Calculated properties

Within rSCAN, TaNbP2 (P-6) (remark: doubtful: it includes the strain energy of another functional's geometry) is found to have a formation energy per atom of -0.52 eV atom⁻¹.

Pb2ZnSeTe2 (I4mm, tetragonal) was studied in PET-OMat-S (machine-learned potential), where its V/N equals 30.1 Å³ per atom.

Within PET-OMat-S (machine-learned potential), Pt2Al3 (P-3m1, trigonal) (at 4 GPa) is found to have a V/N of 15.9 Å³ per atom.

Experiment gives PbZrO3 (Amm2) a = 4.134, b = 5.89, c = 5.897 Å (diffraction, on the paper's own axes). Experiment gives PbZrO3 (Pbam) a density of 8.3 g/cm³. Within GGA-PBE, PbZrO3 (Amm2, orthorhombic) is found to have an a-axis lattice constant of 4.163 angstrom, a cell parameter along the b axis of 5.924 angstrom, a lattice parameter c of 6.081 angstrom, a crystal density of 7.672 g/cm^3 and a mean nearest-neighbour distance of 2.110 angstrom.

AlNO4 (P3221, trigonal) was studied in PBE+D3(BJ), where its calculated energy gap equals 5.50 eV.

As measured, unstrained MgTe (β, wurtzite, P63mc) has a band gap of 3.49 eV (direct). Within HSE06@PBE, wurtzite MgTe (P63mc) (-3% biaxial strain in the (0001) plane) is found to have a calculated min. direct gap of 3.229 eV.

CdHgZnTe3 (P3m1, trigonal) was studied in Stillinger-Weber (force field) (remark: without LO-TO splitting), where its highest-frequency Γ mode without LO–TO splitting equals 263 cm-1.

Within PBE+U, LuMn4Cu3O12 (Im-3, cubic) is found to have a formation energy per atom of -1.83 eV atom⁻¹.

Within GGA-PBEsol, Cu2CdSiSe4 (I-4, tetragonal) (-1.2% biaxial strain in the (001) plane) is found to have a V/N of 21.9 Å³ per atom.

Mg3H4O5 (P-3m1) was studied in DFT-LDA, where its formation energy per atom equals -2.18 eV atom⁻¹.

Experimentally, CsI (Pm-3m) has an electron mass of 0.42 m_e (CsCl type, band mass, not polaron mass). B2 CsI was studied in GGA-PBE, where its effective mass of electrons equals 0.28 m0.

Within DFT-LDA, Hg5S4Te (I-4m2, tetragonal) (+2% biaxial strain in the (100) plane) is found to have a V/N of 27.0 Å³ per atom.

Within r²SCAN, RuSi2 (Fm-3m, cubic) is found to have a V/N of 14.9 Å³ per atom.

Within GGA-PBEsol, Cd2HgTe3 (I-4m2, tetragonal) is found to have an a-axis lattice constant of 4.611 angstrom, a lattice parameter c of 19.40 angstrom, a crystal density of 6.510 g/cm^3, a mean nearest-neighbour distance of 2.814 angstrom, a shortest Hg–neighbor distance in the first coordination shell of 2.821 angstrom and a maximum distance from Hg to its first-shell neighbors of 2.821 angstrom.

Within PBE+D3(BJ), Mo3ReS6Se2 (P-6m2, hexagonal) (+1.5% uniaxial strain along [1-100], other dimensions held) is found to have a total magnetic moment per atom of 0.04 μB per atom.

GaAl3N4 (P-43m, cubic) (-1.6% biaxial strain in the (001) plane) was studied in GGA-PBEsol, where its wavenumber of the lowest-lying optical phonon at the Brillouin zone centre (negative if imaginary) equals 242.8 cm-1, its average ε∞ equals 4.873, its n_avg (long-wavelength limit, mean over directions) equals 2.208 and its birefringence (ne − no) equals 0.002.